Q: What does r²SCAN give for Ni2Al in #36 (under 2.5 GPa pressure)?
A: The unit-cell edge length a is 2.567 Å, the b-axis lattice constant is 8.082 Å, the c is 6.635 Å, the density ρ is 6.966 g/cm3, the mean distance to the closest neighbouring atom is 2.428 Å and the minimum first-shell distance around Al is 2.386 Å.

Q: What does HSE06 give for Ta2NbRu6Pt3 in #12?
A: The volume per atom is 15 Å³ per atom.

Q: What does PET-OMAD-S (machine-learned potential) give for Rh3Ag2Sb in P-3m1 (+2.4% biaxial strain in the (0001) plane)?
A: The volume per atom is 16 Å³ per atom.

Task: estimate the PBEsol result for Al4NP2Bi in #25.
Answer: calculated VBM–CBM gap 0.0 eV

Q: What does BLYP+SOC give for InGaZnO4 in #160?
A: The calculated Eg (direct) is 1.373 eV.
Measurements on InGaZnO4 (R-3m) find a band gap of 3.27 eV (powder, optical gap).

Q: What does r²SCAN give for ordered Mg0.5Hg0.5Te in #115 (-0.5% (001) biaxial strain)?
A: The strain energy per atom is 0.204 meV per atom and the half-trace of the in-plane stress tensor (compression negative) is -0.192 GPa.

Q: What does r²SCAN give for ScSe in #187?
A: The elastic Debye temperature θD is 409.2 K.

Q: What does mBEEF give for RbMgBi in #129 (-1.5% (110) biaxial strain)?
A: The strain energy per atom is 2.441 meV per atom and the half-trace of the in-plane stress tensor (compression negative) is -0.695 GPa.

Q: What does PBEsol give for LaZnSi in #194?
A: The C33 is 122.1 GPa, the C44 is 63.76 GPa, the polarization-averaged intraband plasma energy is 3.498 eV, the in-plane Drude plasma frequency is 3.788 eV, the c-axis Drude plasma frequency is 2.831 eV and the (ρλ)_avg over directions is 15.59 10⁻¹⁶ Ω m².

Q: What does WC give for Zr3Zn in #47 (remark: doubtful)?
A: The mean Fermi speed is 2.839 10⁵ m/s.

Task: estimate the PBEsol result for InSc in #123.
Answer: DOS near EF (about ±0.2 eV) 0.994 states/eV per atom, mean Fermi speed 2.872 10⁵ m/s, GH 40.10 GPa, Young's modulus (Voigt–Reuss–Hill average) 101.9 GPa, C11 110.2 GPa and C12 44.51 GPa

Task: estimate the SOGGA11-X result for antiperovskite Sr3SnO in #221.
Answer: volume per atom 27 Å³ per atom